DFT (r2SCAN) gives CaF2-type cobalt disilicide (-1% biaxial strain parallel to (111)) a phonon contribution to the basal-plane electrical resistivity at 300 K of 8.684 μΩ cm, a c-axis ρe-ph at 300 K of 8.760 μΩ cm, an electron-phonon interaction constant lambda of 0.385 and an electronic mean free path at T = 300 K of 11.33 nm. When unstrained CoSi2 (Fm-3m) is measured, the resistivity is 15 μΩ cm (single crystal, 298 K, high residual resistivity from defects). PBEsol+DMFT gives LaMo2Si2C in P4/mmm a largest screened d-shell local moment in the paramagnetic phase of 0.153 μ_B, a maximum short-time (τ = 0) d-shell moment of 1.723 μ_B and a quasiparticle mass renormalisation of 1.112. PBEsol+D3 predicts that RbMgN3O6 in R3 has a V/N of 12.2 Å³/atom. DFT (PBEsol) gives VNi5 in C2/m (uniaxial [001] strain of +1.5%) a lowest zone-center optical phonon frequency (negative if imaginary) of 183.0 cm^-1. DD-r²SCANH predicts that Pb2Sn2Se2STe in Cm ((001) in-plane biaxial strain of +3%, no out-of-plane cell relaxation) has a computed smallest direct gap of 0.857 eV. DFT (r2SCAN) predicts that Cu2ZnSiSe2Te2 in Fmm2 has a lowest zone-center optical phonon frequency (negative if imaginary) of 57.15 cm^-1. hybrid DFT (HSE06) predicts that Mo2GaC in R3m has a V/N of 13.0 Å³/atom. AM05 predicts that YSc2GaO in P4/mmm has an electronic density of states near the Fermi level (within about 0.2 eV) of 0.647 states/eV per atom. hybrid DFT (HSE06) predicts that Sr4PbTe5 in I4/m has a computed E_gap of 2.39 eV. HISS gives Ti2FeCoAl8 in I4/mmm a V/N of 14.4 Å³/atom. DFT (PBEsol) gives Co3MgC in Pm-3m (on the lattice of Co3ZnC) (remark: without LO-TO splitting) a highest phonon wavenumber at q = 0 (without LO–TO splitting) of 669 cm^-1. DFT (PBEsol) gives AgPN2 in I-42d a lowest zone-center optical phonon frequency (negative if imaginary) of 95.07 cm^-1, an average ε∞ of 6.154, a directionally averaged long-wavelength refractive index of 2.481 and a refractive index difference ne − no of -0.065. BEEF-vdW predicts that TiAu4 in I4/m has a V/N of 17.8 Å³/atom. PET-OMAD-S (machine-learned potential) gives mercury sulfide in P4_2/mnm an E_form of -0.16 eV/atom. When HgS (P3121) is measured, the formation enthalpy is -58.2 kJ/mol (298 K, red form). SCAN gives CdZnHg2STe3 in Amm2 (-2.4% biaxial strain parallel to (001)) a computed E_gap of 0.00 eV. hybrid DFT (HSE06) gives Sn5Se3Te2 in C2/m a computed E_gap of 0.00 eV. r²SCAN+D3(BJ) predicts that Hf2Se4I3Br in P1 has a harmonic mean of the directional hole effective masses of 1.942 m0, a Γ-point frequency of the computational cell's topmost phonon branch of 317.6 cm^-1 and a ΔE_mix vs. C2/m HfSe2I2 and C2/m HfSe2Br2 of 6.052 meV/atom. DFT-LDA gives Ca2AuAg in P4/mmm a lowest zone-center optical phonon frequency (negative if imaginary) of 30.21 cm^-1. hybrid DFT (HSE06) predicts that barium antimonate in Pbam has a computed smallest direct gap of 3.323 eV. optB88-vdW predicts that Ga3In2As4Sb in Imm2 (remark: doubtful: it includes the strain energy of another functional's geometry) has an E_form of -0.21 eV/atom. PET-OMAD-S (machine-learned potential) gives ScAgTe2 in P-42_1m a V/N of 25.4 Å³/atom. hybrid DFT (HSE06) gives ZnSn3 in I4/mmm (remark: doubtful: it relaxed to a cell whose proportions differ from the given one's by over 8%) an E_form of 0.20 eV/atom. HSE06+D3(BJ) gives TiSn3S3Se5 in P3m1 (uniaxial [1-100] strain of +1.6%) (remark: doubtful: the cells may differ in a second way, such as a distortion that only some of them made, so their differences needn't come from the stated change) a computed E_gap of 1.00 eV. DFT (r2SCAN) gives Sr2ZnPbTe4 in P2/m a density of 5.902 g cm⁻³, a mean NN distance of 3.141 angstrom, a lattice parameter a of 7.952 angstrom, a b lattice parameter of 4.519 angstrom, a lattice constant c of 7.964 angstrom and a conventional unit cell angle β of 109.6 degrees. PET-OMAD-S (machine-learned potential) predicts that Ba2RhPd in R3m (+1.5% uniaxial strain along [1-100]) (remark: without LO-TO splitting) has a highest phonon wavenumber at q = 0 (without LO–TO splitting) of 183 cm^-1. r²SCAN50+SOC predicts that HgZn4STe4 in R3m (uniaxial [1-100] strain of -0.5%) has a V/N of 27.5 Å³/atom. N12 gives SnSi2 in P3m1 (+3.6% biaxial strain parallel to (0001)) a computed E_gap of 0.00 eV. WC predicts that L12 Mn3Ge in Pm-3m (+2.4% uniaxial strain along [001]) has a net magnetic moment μ of 1.76 Bohr magnetons per atom. Measurements on unstrained Mn3Ge (D0_22, I4/mmm) find a saturation moment per atom of 0.23 μB (298 K, composition Mn3.4Ge). HISS gives MoV2N in C2/m an electronic density of states near the Fermi level (within about 0.2 eV) of 0.452 states/eV per atom and a mean carrier speed at the Fermi energy of 5.611 10⁵ m/s. HISS gives Be4Te3Se in Amm2 a lowest zone-center optical phonon frequency (negative if imaginary) of 31.31 cm^-1. DFT (PBEsol) gives fluorite-type strontium chloride an E_form of -2.58 eV/atom. When SrCl2 (Fm-3m) is measured, the formation enthalpy is -828.7 kJ/mol (298 K, experimental value from the JANAF tables). PET-MAD-S 1.6 (machine-learned potential) predicts that Zr3TiIn2C2 in P3m1 (remark: without LO-TO splitting) has a highest phonon wavenumber at q = 0 (without LO–TO splitting) of 558 cm^-1.